Computed values

crystal & space group & case & experiment & functional & calculated width of the largest electronic gap close to E$_{F}$ [eV] & calculated energy gap between occupied and unoccupied states [eV] \\
\hline
HfZr2GeO8 & Pm & Nb substituting for Zr (site 1 of 2), 1 in 4 & - & r²SCAN & 3.808 & 0.448 \\
Ge1 Se6 Sn2 & - & neutral tin monovacancy (VSn) in a sheet, 27-atom supercell & - & PBEsol & 0.418 & 0.418 \\
SnGeSSe & R3m & neutral Ge vacancy, 28-atom cell & - & HSE06 & 0.535 & 0.000 \\
HfZr2TiO8 & I-42m & - & - & LAK & 4.015 & 4.015 \\
H2 O4 Si1 Zn1 & Pm & - & - & PBEsol & 3.241 & 3.241 \\
β-Y2Si2O7 & C2/m & - & - & HSE06 & 6.606 & 6.606 \\
Al1 In1 Se1 Te1 & P3m1 & - & - & HSE06 & 1.079 & 1.079 \\
ScInAl2N4 & R3m & S substituting for N (next to 3 Al and 3 In), 1 in 16 & - & LDA & 1.156 & 0.000 \\
alpha-GeTe & R3m & I substituting for Te, 1 in 16 & undoped GeTe (R3m): optical gap 0.5 eV & r²SCAN & 0.231 & 0.000 \\
Cd2 Mg1 S4 Zn1 & Pm & neutral sulfur monovacancy (VS) (next to 1 Cd, 1 Mg and 2 Zn), biaxial ε$_{∥}$ = -1.2% in (001) ∥ {10-10}_hex of the parent lattice, cell size 32 atoms & - & PBEsol & 1.836 & 1.836 \\
GaAl2N3 & P3m1 & - & GaAl2N3 (alloy, P63mc): band gap 4.87 eV (film, optical transmittance and reflectance) & TASK & 4.107 & 4.107 \\
Cd1 S2 Se2 Zn3 & Cm & copper replacing zinc (CuZn) (next to 4 Se), biaxially strained by +2.4% in the ordered crystal's own (11$\bar{2}$0) plane, 1 out of 12 & - & HSE06 & 1.456 & 0.000 \\
I2 Mg1 O6 & P2$_{1}$ & - & - & HSE03 & 4.537 & 4.537 \\
Al2 As2 Ga3 P3 & Cm & - & - & PBE+D3(BJ) & 1.256 & 1.256 \\
Cd1 Hg1 S4 Zn2 & P3m1 & - & - & HSE06@PBE & 1.730 & 1.730 \\
Mg1 O3 Zn2 & P3m1 & aluminum replacing zinc (AlZn) (site 3 of 4), 1 of 12 replaced & Mg1 O3 Zn2 (alloy, P63mc): band gap 3.99 eV (film, optical transmission) & r²SCAN & 1.569 & 0.000 \\